Simulation summary

Formula; Space group; Case; observed; Functional; Remark; Result
CoPt; P4/nmm, tetragonal; (001) face, 14.4 Å film; -; DFT (LDA); -; magnetic moment 1.0 μB/atom
Sc3CP; Cmcm; -; -; DFT (PBEsol); doubtful: the average over energy may be far from the value at the Fermi level itself, and can even change the other way; density of states within about 0.4 eV of the Fermi level 0.746 states/eV per atom
δ-AuSn; -; Cd-for-Au substitution, 1 in 16; -; DFT (PBEsol); doubtful; density of states within about 0.4 eV of the Fermi level 0.337 states/eV per atom
Cu₂SnTe₃; Imm2, orthorhombic; (100) face, 6.5 Å film; -; DFT (PBEsol); -; surface energy 0.4 J/m2
MgGeN2; I-42d; -; -; DFT (PBEsol); -; formation energy -0.7 eV/atom
BiSeI; P21/m; sheet, 1 layer; BiSeI (Pnma): electron affinity = 4.1 eV (film, UPS ionisation energy minus the measured optical gap); PBEsol+D3(BJ); -; electron affinity 4.6 eV
CoPdNi2; Cm; neutral Co-on-Pd antisite, 36-atom cell; -; r2SCAN+rVV10; doubtful; net spin moment of the cell 36.23 μB
CuAgGeS₃; P1, triclinic; -; -; DFT (r2SCAN); -; electron effective mass 0.14 m_e